Pb2TiTaO6 in P4/mmm
functional: MACE-MPA-0 (machine-learned potential)
mean atomic volume: 13.3 A^3/atom

Mo$_{2}$NbTi in No. 44, biaxial ε$_{∥}$ = +2.4%, (001) plane
functional: PET-OMat-S (machine-learned potential)
mean atomic volume: 16.8 A^3/atom

PtHfS$_{4}$ in No. 10, biaxial ε$_{∥}$ = +1.5%, (100) plane
functional: PBE+D3(BJ)
mean atomic volume: 20.1 A^3/atom

Mo12NiSi3 in Pmmm
functional: PBE
mean atomic volume: 14.7 A^3/atom

PbCdS2 in I4/mcm, at 3 GPa
functional: SevenNet-0 (machine-learned potential)
mean atomic volume: 22.2 A^3/atom

Rh$_{2}$ScY$_{4}$Mg in No. 166
functional: PET-OMat-S (machine-learned potential)
mean atomic volume: 23.3 A^3/atom

ZrSi$_{3}$O$_{8}$ in No. 47
functional: PET-OMat-S+D3(BJ) (machine-learned potential)
mean atomic volume: 9.3 A^3/atom

cubic SrF2 in Fm-3m, +2% biaxial strain in the (110) plane
functional: PBEsol
mean atomic volume: 16.4 A^3/atom
measured: unstrained SrF2 (Fm-3m): volume = 15.54 Å³/atom (diffraction)

Mo$_{3}$Nb$_{3}$C$_{4}$ in No. 99, at a pressure of 2.5 GPa
functional: PBEsol
mean atomic volume: 11.9 A^3/atom

WZrO$_{5}$ in No. 107
functional: PET-OMat-S (machine-learned potential)
mean atomic volume: 20.1 A^3/atom

cubic caesium antimonide
functional: PBEsol
mean atomic volume: 46.2 A^3/atom

WZ indium(III) phosphide, uniaxial [1-100] strain of -0.8%
functional: Vashishta (force field)
mean atomic volume: 25.7 A^3/atom
measured: unstrained InP (F-43m): volume = 25.41 Å³/atom (diffraction)

cubic lead zirconium oxide
functional: PBE
mean atomic volume: 14.6 A^3/atom
measured: PbZrO3 (Pbam): volume = 14.27 Å³/atom (100 K, diffraction)

NbTi$_{3}$ in No. 44, biaxial ε$_{∥}$ = -3%, (100) plane
functional: PBE
mean atomic volume: 16.9 A^3/atom

BaB2ZrO6 in R-3, -3% biaxial strain in the (0001) plane
functional: PBEsol
mean atomic volume: 12.9 A^3/atom
measured: unstrained BaB2ZrO6 (R3c): volume = 13.07 Å³/atom (diffraction)

Zr$_{3}$Pb$_{2}$CaO$_{9}$ in No. 38, uniaxial [010] strain of -2%
functional: PBEsol
mean atomic volume: 14.2 A^3/atom

SrTi2GeO6 in P4/mmm
functional: PBEsol
mean atomic volume: 11.5 A^3/atom

PtZrGe in No. 216
functional: LDA
mean atomic volume: 18.8 A^3/atom
measured: PtZrGe (Pnma): volume = 16.91 Å³/atom (295 K, diffraction)

CuAsF$_{4}$ in No. 65, at a pressure of 8 GPa
functional: BLYP
mean atomic volume: 13.2 A^3/atom

GaAl2 in P-3m1, -1.2% biaxial strain in the (0001) plane
functional: r2SCAN
remark: doubtful: the k-mesh, or the interpolation on it, may be too coarse
mean atomic volume: 15.9 A^3/atom

Sn4Ge2SeTe5 in P3m1
functional: SevenNet-0 (machine-learned potential)
mean atomic volume: 30.8 A^3/atom

Rb$_{2}$Te (dirubidium telluride) in No. 194
functional: LDA
mean atomic volume: 38.1 A^3/atom

Co$_{14}$Cr$_{3}$Gd$_{2}$ in No. 166
functional: PBE+U
mean atomic volume: 12.7 A^3/atom

NbDySrBaO$_{6}$ in No. 216
functional: PBE
mean atomic volume: 15.2 A^3/atom